DFT results

crystal, space group, case, method, remark, net moment [μB/atom], lab value
Ni5PdFeMn, P4/mmm, -, GGA-PBEsol, -, 1.20, -
MnCrSe2, P4/mmm, -, DFT-LDA, -, 1.90, -
PtNi, R-3m, -, GGA-PBE, -, 0.53, "Ni0.5Pt0.5 (alloy, Fm-3m): saturation moment per atom = 0.22 μB (average moment per atom)"
V2NbHfO8, C2/m, "(100) in-plane biaxial strain of +2.4%, no out-of-plane cell relaxation", RPBE, -, 0.25, -
CaCu5-type lanthanum pentanickel, -, -, WC, doubtful: the smearing may have much effect on the result, 0.11, -
Ti4CrAlN2, P-6m2, "+1% uniaxial strain along [0001], other dimensions held", WC, -, 0.31, -
CoCu2Sn, P4/mmm, -, GGA-PBE, -, 0.09, -
MoVSe4, P-6m2, -, DFT-LDA, -, 0.13, -